{"formula": "pyrite-type SiAs2", "xc": "PET-OMAD-S (machine-learned potential)", "shear modulus (Hill average) [GPa]": 52.90, "Young's modulus (Hill average) [GPa]": 131.6, "elastic constant C11 [GPa]": 146.7, "elastic constant C12 [GPa]": 55.28, "elastic constant C44 [GPa]": 58.30, "Poisson's ratio (Hill average)": 0.244}
{"formula": "Ag1 Hf2 Ir1 Sn2", "sg": "R3m, no. 160", "xc": "PET-OMat-S+D3(BJ) (machine-learned potential)", "shear modulus (Hill average) [GPa]": 51.07, "Young's modulus (Hill average) [GPa]": 134.7, "elastic constant C11 [GPa]": 198.1, "elastic constant C12 [GPa]": 88.82, "elastic constant C13 [GPa]": 85.92, "elastic constant C33 [GPa]": 197.3}
{"formula": "rock-salt AgCl", "sg": "Fm-3m", "xc": "PET-OMat-S (machine-learned potential)", "shear modulus (Hill average) [GPa]": 7.82, "Young's modulus (Hill average) [GPa]": 22.08, "elastic constant C11 [GPa]": 51.88, "elastic constant C12 [GPa]": 36.53, "elastic constant C44 [GPa]": 7.92, "Poisson's ratio (Hill average)": 0.412, "measured": "shear modulus = 8.03 GPa (isotropic average of measured elastic constants), Young's modulus = 20 GPa, C11 = 59.6 GPa (single crystal), C12 = 39.1 GPa (at a low temperature, from ultrasonic speeds of sound, on a single crystal), C44 = 6.25 GPa (single crystal, 293 K, ultrasonic), Poisson's ratio = 0.413 (rock salt, 300 K, Hill average of single-crystal constants, ultrasonic pulse)"}
{"formula": "Co8 Fe1 Ni1", "sg": "P3m1, no. 156", "xc": "EAM (force field)", "shear modulus (Hill average) [GPa]": 62.70, "Young's modulus (Hill average) [GPa]": 168.5, "elastic constant C11 [GPa]": 258.0, "elastic constant C12 [GPa]": 158.3, "elastic constant C13 [GPa]": 111.2, "elastic constant C33 [GPa]": 338.3}